[r²SCAN] Ba3RuO5 (#123): volume = 16.6 Å³/atom
[r²SCAN+rVV10] Na2LaInPb4 (#139): volume = 28.3 Å³/atom
[r²SCAN] Sc3HfP4 (#65): volume = 18.5 Å³/atom
[r²SCAN] BaPbBi4NiTiSi12O36 (P3): volume = 13.2 Å³/atom
[r²SCAN] ScRh6SiAs3 (#187): volume = 14.9 Å³/atom
[r²SCAN] γ2-AuZn3: volume = 15.1 Å³/atom [measured: volume = 15.43 Å³/atom (diffraction)]
[r²SCAN+U] Ni3GeV4O16 (#12): volume = 11.3 Å³/atom
[r²SCAN] Na8Au2Te5Cl30 (#2): volume = 28.6 Å³/atom
[r²SCAN] Rb32AcTi7O31F (P1): volume = 21.9 Å³/atom
[r²SCAN] Nb5Ni6Sn6 (Cm): volume = 18.4 Å³/atom
[r²SCAN] BaYPd2 (Pmmn): volume = 27.0 Å³/atom
[r²SCAN] Co2TaSi (#225): volume = 12.5 Å³/atom
[r²SCAN] CsTa14W20Sb4 (#123): volume = 19.0 Å³/atom
[r²SCAN] calcium metasilicate (#15): volume = 12.5 Å³/atom [measured: CaSiO3 (P-1): volume = 13.23 Å³/atom (diffraction)]
[r²SCAN] bismuth tungstate (#12): volume = 13.8 Å³/atom [measured: volume = 14.40 Å³/atom (diffraction)]
[r²SCAN] CdSc22TcSe24S24 (#1): volume = 21.6 Å³/atom